Calculated properties

When AlNiCu (#107) is calculated with DFT (PBEsol), the density is 7.048 g/cm³, the mean distance to the nearest neighbour is 2.454 Å, the lattice constant a is 2.914 Å, the lattice constant c is 8.280 Å and the mean distance from the Al site to its 12 nearest neighbours is 2.597 Å.
We ran r2SCAN meta-GGA on SnSi11 (C2) and found that its density is 2.801 g/cm³, its mean distance to the nearest neighbour is 2.369 Å, its lattice constant a is 12.35 Å, its lattice constant b is 5.530 Å, its lattice constant c is 7.821 Å and its β of the conventional cell is 108.4 °.
We ran r2SCAN meta-GGA on Hf3As4 (I-43d) and found that its density is 10.45 g/cm³, its mean distance to the nearest neighbour is 2.747 Å, its lattice constant a is 8.097 Å and its mean distance from the As site to its 9 nearest neighbours is 2.891 Å.
When Fe2SeTe (#21) is calculated with DFT (PBEsol), the density is 6.092 g/cm³, the mean distance to the nearest neighbour is 2.372 Å, the lattice constant a is 5.619 Å, the lattice constant b is 5.773 Å, the lattice constant c is 5.348 Å and the mean distance from the Fe site to its 4 nearest neighbours is 2.422 Å.
We ran DFT (PBE) on InLuO3 (R32) and found that its density is 8.169 g/cm³, its mean distance to the nearest neighbour is 2.182 Å, its lattice constant a is 5.618 Å, its lattice constant c is 15.07 Å and its mean distance from the In site to its 6 nearest neighbours is 2.238 Å. In the lab, InLuO3 (P63cm) shows a density of 8.3 g/cm³.
When VFe2Sn (Fm-3m) is calculated with DFT (PBE) (remark: not the ground state; doubtful), the density is 8.701 g/cm³, the mean distance to the nearest neighbour is 2.593 Å, the lattice constant a is 5.989 Å and the mean distance from the Fe site to its 8 nearest neighbours is 2.593 Å. Experimentally, it has a = 5.959 Å (diffraction).
We ran DFT-LDA on Cr2Zr2C3Si (#156) and found that its density is 6.337 g/cm³, its mean distance to the nearest neighbour is 2.168 Å, its lattice constant a is 3.121 Å, its lattice constant c is 21.78 Å and its mean distance from the Zr site to its first shell of neighbours is 2.230 Å.
We ran DFT (PBEsol) on Ti2Ge (Fd-3m) and found that its density is 5.344 g/cm³, its mean distance to the nearest neighbour is 2.525 Å, its lattice constant a is 9.424 Å and its mean distance from the Ge site to its 6 nearest neighbours is 2.525 Å.
We ran DFT (PBE) on pyrochlore Bi2Sn2O7 (Fd-3m) (-2% uniaxial strain along [001]) and found that its density is 8.276 g/cm³, its mean distance to the nearest neighbour is 2.152 Å, its shortest distance from Bi to its first shell of neighbours is 2.321 Å, its longest distance from Bi to its first shell of neighbours is 2.618 Å and its mean transverse strain is 0.590 %.
We ran DFT (PBEsol) on calcium (#194) and found that its density is 1.636 g/cm³, its mean distance to the nearest neighbour is 3.840 Å, its lattice constant a is 3.840 Å, its lattice constant c is 12.74 Å and its mean distance from the Ca site to its 12 nearest neighbours is 3.860 Å. When Ca (fc cubic, Fm-3m) is measured, the density is 1.55 g/cm³ (293 K).
We ran DFT (PBE) on BiRuLa2O6 (R3) (at 2.5 GPa) and found that its density is 7.795 g/cm³, its mean distance to the nearest neighbour is 2.156 Å, its shortest distance from La to its first shell of neighbours is 2.385 Å and its longest distance from La to its first shell of neighbours is 2.579 Å.
When AuGaH4 (#65) is calculated with rev-vdW-DF2, the density is 6.506 g/cm³, the mean distance to the nearest neighbour is 1.609 Å, the lattice constant a is 5.604 Å, the lattice constant b is 7.193 Å, the lattice constant c is 3.428 Å and the mean distance from the Ga site to its 2 nearest neighbours is 1.557 Å.